First-principles data

* hexagonal CsS$_{3}$Ta in P6$_{3}$mc, hexagonal, +1% biaxial strain in the (0001) plane: r2SCAN volume 29.3 Å³ per atom
* h-BN in P6$_{3}$/mmc, hexagonal: rev-vdW-DF2 volume 9.0 Å³ per atom; vs expt.: volume = 9.04 Å³/atom (diffraction)
* tetragonal In$_{2}$SeTe in P4/mmm, tetragonal, at 3 GPa: PBEsol volume 23.6 Å³ per atom
* tetragonal AsKNa$_{2}$O$_{4}$ in I$\bar{4}$2m, tetragonal: SevenNet-l3i5 (machine-learned potential) volume 15.8 Å³ per atom
* Fe3PtPdNi in Pmm2: EAM (force field) volume 12.5 Å³ per atom
* Fe2Cu2InAl in P-6m2: PET-OMat-S (machine-learned potential) volume 13.9 Å³ per atom
* fct CoPt, no spin: PBEsol volume 12.6 Å³ per atom; vs expt.: CoPt (P4/mmm): volume = 13.34 Å³/atom (diffraction)
* orthorhombic MoW in Ama2, orthorhombic, +2.4% biaxial strain in the (010) plane: PET-OMAD-S (machine-learned potential) volume 16.1 Å³ per atom
* rhombohedral Li$_{3}$Ni$_{3}$O$_{8}$Te in R$\bar{3}$m, rhombohedral, -1.6% biaxial strain in the (0001) plane: PBEsol volume 9.6 Å³ per atom
* 21R-CSi, +2.4% biaxial strain in the (0001) plane: EDIP (force field) volume 10.7 Å³ per atom; vs expt.: unstrained CSi (P3m1): volume = 10.34 Å³/atom (diffraction)
* M'-type O$_{4}$TaY, at 2.5 GPa: BLYP volume 12.8 Å³ per atom; vs expt.: O4TaY (P2/c) at ambient pressure: volume = 12.25 Å³/atom (diffraction)
* trigonal MoS$_{3}$SeW in P3m1, trigonal, +1.6% biaxial strain in the (0001) plane: LDA volume 18.0 Å³ per atom
* L12 AuCu3 in Pm-3m: PBEsol volume 12.8 Å³ per atom; vs expt.: volume = 13.08 Å³/atom (diffraction)
* trigonal GaIn$_{3}$SSe$_{3}$ in P3m1, trigonal, at 4 GPa: rVV10 volume 26.0 Å³ per atom
* ZnC2Se2 in Pc: PET-OMAD-S (machine-learned potential) volume 15.1 Å³ per atom
* PtTi2 in Fm-3m: PBEsol volume 18.4 Å³ per atom
* trigonal Nb$_{2}$O$_{9}$V$_{2}$Zn$_{2}$ in P$\bar{3}$c1, trigonal: PBE+U volume 11.8 Å³ per atom
* tetragonal Co$_{2}$NiSi$_{6}$ in I4/mmm, tetragonal, -1% biaxial strain in the (100) plane: PBE volume 12.8 Å³ per atom
* tetragonal Al$_{4}$Te in P4$_{2}$/nmc, tetragonal: PBEsol volume 20.7 Å³ per atom
* tetragonal BaMnPb$_{2}$ in I4/mmm, tetragonal: LDA volume 29.8 Å³ per atom
* Ga3AlAs2Bi2 in Pm, -2% biaxial strain in the (001) plane: PET-MAD-S 1.6 (machine-learned potential) volume 26.4 Å³ per atom
* rhombohedral Ni$_{4}$PdPt in R$\bar{3}$m, rhombohedral: PET-OMat-S (machine-learned potential) volume 13.4 Å³ per atom
* rhombohedral AlGa$_{2}$O$_{6}$Sc in R3, rhombohedral: MACE-MPA-0 (machine-learned potential) volume 10.1 Å³ per atom
* orthorhombic Hg$_{4}$MgTe$_{5}$ in Imm2, orthorhombic: MACE-MPA-0+D3(BJ) (machine-learned potential) volume 34.9 Å³ per atom
* trigonal AgOTeY in P3m1, trigonal: r2SCAN+D3(BJ)-ATM volume 22.9 Å³ per atom
* trigonal Al$_{3}$AsNP in P3m1, trigonal, -1.6% biaxial strain in the (0001) plane: PBEsol volume 17.2 Å³ per atom
* PbGe in F-43m: r2SCAN volume 32.2 Å³ per atom
* orthorhombic Ni$_{5}$PtSi$_{3}$ in Amm2, orthorhombic: PBEsol volume 11.6 Å³ per atom
* LuOs3B2 in P6/mmm: PBE volume 13.3 Å³ per atom; vs expt.: volume = 13.16 Å³/atom (diffraction)
* KLiO8I2 in R-3m, at 5 GPa: PBE+D3(BJ) volume 14.2 Å³ per atom
* trigonal Al$_{4}$BGaN$_{6}$ in P3m1, trigonal: PET-OMat-S (machine-learned potential) volume 10.1 Å³ per atom
* orthorhombic Ag$_{3}$Cd in Pnnm, orthorhombic, -1% biaxial strain in the (100) plane: PET-OMat-S (machine-learned potential) volume 18.5 Å³ per atom